Calculated properties

Compound & Symmetry & System & measured & Functional & Remark & Result \\
\hline
hexagonal VB2 & - & - & - & MACE-MPA-0 (machine-learned potential) & - & minimum optical phonon frequency ω_min at the Γ point (imaginary modes negative) 443.9 cm^-1 \\
Hg3STe2 & P3m1 & - & - & GGA-PBEsol & - & elastic constant C44 11.74 GPa; Poisson's ratio (Voigt–Reuss–Hill average) 0.365; longitudinal wave speed cL in a polycrystal 2.837 km/s; polycrystalline shear wave velocity 1.309 km/s; elastic Debye temperature θD 139.2 K \\
TbY2Si6 & R-3m & - & - & GGA-PBEsol & not the ground state & crystal density 5.066 g/cc; average distance from each atom to its closest neighbor 2.569 Å; lattice parameter along the a axis 7.015 Å; unit-cell edge length c 11.66 Å; mean distance between the terbium site and the 12 closest atoms 3.039 Å \\
NiCuIn & Imma, orthorhombic & on the lattice of NiAuIn & - & r2SCAN+rVV10 & - & net magnetization 0.00 μB/atom \\
Cd2SO & Pmc2_1, orthorhombic & - & - & GGA-PBEsol & - & crystal density 5.637 g/cc; average distance from each atom to its closest neighbor 2.279 Å; average distance from S to its 4 nearest neighbors 2.516 Å; average distance from O to its 4 nearest neighbors 2.215 Å \\
Sn2Si & Imma, orthorhombic & - & - & GGA-PBEsol & - & calculated band gap 0.00 eV \\
Ag2ZnSiS2Se2 & Fmm2 & - & - & HSE12 & - & me* 0.19 mₑ \\
LiRhIn2 & Fm-3m, cubic & - & - & MACE-MPA-0 (machine-learned potential) & - & mean atomic volume 17.4 Å³/atom \\
CdHg5Se2Te4 & C2 & - & - & r²SCAN & - & mean atomic volume 33.4 Å³/atom \\
CrAu4 & C2/m, monoclinic & +4.5% biaxial strain in the (001) plane, other dimensions held & - & GGA-PBEsol & - & average distance from each atom to its closest neighbor 2.884 Å; distance from chromium to the closest atom in its first coordination shell 2.885 Å; longest center-to-vertex distance in the Cr coordination polyhedron 2.979 Å \\
CoNiZn2 & P4/mmm, tetragonal & - & - & GGA-PBEsol & - & minimum optical phonon frequency ω_min at the Γ point (imaginary modes negative) 83.88 cm^-1 \\
PdF2-type MgF2 & - & - & MgF2 (P42/mnm): band gap = 12.0 eV & DD-r2SCANH & - & calculated band gap 13.26 eV \\
CdHg3STe3 & Amm2, orthorhombic & +0.8% biaxial strain in the (001) plane & - & GAM & - & strain energy 0.354 meV per atom; average of the two in-plane principal stresses (tension taken as positive) 0.251 GPa \\
RhLiCu4 & F-43m, cubic & - & - & optB86b-vdW & - & N(E) within ~0.2 eV of EF 0.380 states/eV per atom \\
Ba3SrO4 & Pm-3m, cubic & - & - & MGGAC & - & calculated band gap 2.64 eV \\
PdSeO3 & P2_1/m, monoclinic & -2.4% biaxial strain in the (001) plane, other dimensions held & PdSeO3 (P21/m): optical gap = 2.71 eV (nanostructure, 2 layers, UV-vis absorption) & rVV10 & doubtful: it relaxed to a cell whose proportions differ from the given one's by over 8% & calculated band gap 0.97 eV \\